Calculated properties

marcasite FeS2, +1.5% uniaxial strain along [001] by PBEsol (remark: without LO-TO splitting) → ω_max(Γ) 479 cm⁻¹; vs measured: unstrained FeS2 (Pnnm): highest zone-centre phonon = 455 cm⁻¹ (Raman scattering)